compound; space group; case; theory; remark; result; measured
MgTa4Rh5(110) surface; P4/mmm, No. 123; 8.2 Å film; r2SCAN+SOC; doubtful: it includes the strain energy of another functional's geometry; surface energy σ 2.44 J/m^2; -
Ti3Cu2In3; P-62m, No. 189; -; r2SCAN+rVV10; -; V/N 17.0 Å³ per atom; -
Mo6Ni7; R-3m, No. 166; -; DFT-HSE06; doubtful: it includes the strain energy of another functional's geometry; heat of formation 0.17 eV atom⁻¹; -
Ag6TaNbS8; P-4m2, No. 115; -; HISS; -; "theoretical max. energy gap near E_F 2.971 eV; theoretical energy of the lowest unoccupied state relative to the highest occupied state 2.971 eV"; -
Fe13Ge3; Pm-3m; Os substituting for Fe (site 2 of 4), 1 in 26; DFT-r2SCAN; -; substitutional energy 0.83 eV; -
Zn2NBr(100) surface; Pna2_1, No. 33; 15.5 Å film; DFT-HSE06; -; theoretical band-gap energy 2.70 eV; bulk Zn2NBr (Pna21): band gap = 3.28 eV
LaCuAuGe2(100) surface; I-4m2, No. 119; 4.3 Å film; TM; doubtful: it includes the strain energy of another functional's geometry; surface energy σ 1.38 J/m^2; -
Hf2Nb4CN5; P3m1, No. 156; neutral V_{Nb} center (site 4 of 4), 48-atom cell; optB88-vdW; -; electronic DOS in a window of about ±0.4 eV centered on the Fermi energy 0.308 states/eV per atom; -
Sc3GaO; P63/mmc; -; DFT-PBEsol; -; electronic DOS in a window of about ±0.4 eV centered on the Fermi energy 0.791 states/eV per atom; -
α-Mg2C3; -; Zn_{C} center (2-fold site), 1 in 24; DFT (LDA); doubtful: it includes the strain energy of another functional's geometry; substitutional energy 4.68 eV; -
TaWNb2Si4P4; I4mm, No. 107; -; PET-MAD-S 1.6 (machine-learned potential); -; "Voigt–Reuss–Hill shear modulus 92.53 GPa; Hill Young's modulus E_H 234.2 GPa; highest Γ-point phonon frequency of the simulation cell 518.6 cm⁻¹; energy of mixing ΔE_mix (reference states: TaNbSi2P2 and WNbSi2P2, both in space group P4mm) -1.416 meV per atom; polycrystalline Poisson's ratio ν (Hill average) 0.266; aggregate compressional wave velocity V_P 6.298 km s⁻¹"; -
Th2Al2C3(010) surface; Pnnm, No. 58; 11.5 Å film; optPBE-vdW; -; electronic DOS in a window of about ±0.2 eV centered on the Fermi energy 0.254 states/eV per atom; -
HfTi5C3N3; P4mm, No. 99; neutral C_{N} center (site 3 of 3), 48-atom cell; r2SCAN+SOC; -; electronic DOS in a window of about ±0.4 eV centered on the Fermi energy 0.290 states/eV per atom; -
BaMgAu; P-6m2, No. 187; Sr_{Ba} center, 1 in 8; DFT-HSE06; -; electronic DOS in a window of about ±0.4 eV centered on the Fermi energy 0.651 states/eV per atom; -
Ti4TaAl5; P2/m; neutral Al vacancy (site 1 of 3), 30-atom cell, from the pure elements; MACE-MPA-0 (machine-learned potential); -; defect formation enthalpy ΔH_f 2.74 eV; -
Zn2CdTe3(100) surface; Cmc2_1, No. 36; 19.7 Å film; HISS; -; theoretical band-gap energy 2.63 eV; -
Sc5O2; P-1, No. 2; -; MS-B86bl; -; electronic DOS in a window of about ±0.4 eV centered on the Fermi energy 0.995 states/eV per atom; -
Cu2Si; P-62m; (10-10) surface, 9.9 Å film; DFT-HSE06; -; E_vac − E_F 4.65 eV; -
InSbS; C2/m, No. 12; 2D sheet, 2 layers; HSE06+D3; -; conduction band minimum below the vacuum level 3.46 eV; -
La6RhSn2; P31m, No. 157; neutral H_{i} center, 27-atom cell, from the pure elements; optPBE-vdW; doubtful: it includes the strain energy of another functional's geometry; defect formation enthalpy ΔH_f -0.79 eV; -
Mg3RuZn8; P3m1; neutral Mg vacancy (next to 4 Mg and 12 Zn), 36-atom cell; DFT-r2SCAN; -; electronic DOS in a window of about ±0.4 eV centered on the Fermi energy 0.254 states/eV per atom; -
Hf4AlGaS; P-1; -; SCAN+rVV10; -; electronic DOS in a window of about ±0.4 eV centered on the Fermi energy 0.577 states/eV per atom; -
Fe2Si; P-3m1; (11-20) surface, 3.9 Å film; SOGGA; doubtful: it includes the strain energy of another functional's geometry; surface energy σ 2.53 J/m^2; -
Ni6AuAg3In2; P3m1, No. 156; neutral V_{Ag} center (site 2 of 3), 36-atom cell, from the pure elements; DFT-r2SCAN; -; defect formation enthalpy ΔH_f 1.22 eV; -
ScSH(11-20) surface; P-6m2, No. 187; 5.2 Å film; WC; -; surface energy σ 1.52 J/m^2; -
Sn2Se3; P-3m1, No. 164; -; optB88-vdW; -; bulk modulus K 37 GPa; -
In6AlSb7; R3, No. 146; neutral V_{Sb} center (site 3 of 3), 42-atom cell; DFT-PBEsol; -; theoretical energy of the lowest unoccupied state relative to the highest occupied state 0.000 eV; -
HfZr3Al2; P-3m1; -; PET-OMAD-S (machine-learned potential); -; "Voigt–Reuss–Hill shear modulus 52.11 GPa; Hill Young's modulus E_H 133.4 GPa; highest Γ-point phonon frequency of the simulation cell 304.4 cm⁻¹; energy of mixing ΔE_mix (reference states: Zr2Al and Hf2Al, both in space group P63/mmc) -4.583 meV per atom; polycrystalline Poisson's ratio ν (Hill average) 0.280; aggregate compressional wave velocity V_P 4.907 km s⁻¹"; -
NiCuAl2(11-20) surface; R3m, No. 160; 6.8 Å film; r2SCAN+rVV10; -; electronic DOS in a window of about ±0.2 eV centered on the Fermi energy 0.647 states/eV per atom; -
ferroelectric LiTaO3; R3c; Al substituting for Li, 1 in 8; DD-RSH-CAM; doubtful: the moment doesn't fit the electron count, so bands are partly filled on this k-mesh; "theoretical max. energy gap near E_F 5.720 eV; theoretical energy of the lowest unoccupied state relative to the highest occupied state 0.000 eV; net spin magnetic moment per cell 0.750 μB; largest atomic spin magnetic moment 0.115 μB"; undoped LiTaO3 (R3c): band gap = 4.71 eV (UV absorption edge)
Ga4Al2N5P; R3, No. 146; neutral V_{N} center (site 1 of 3), 24-atom cell; DFT-PBEsol; -; "net spin magnetic moment per cell 0.998 μB; largest atomic spin magnetic moment 0.067 μB"; -
Co3Al4(0001) surface; R-3m, No. 166; 19.2 Å film; DFT (LDA); doubtful: it includes the strain energy of another functional's geometry; surface energy σ 2.02 J/m^2; -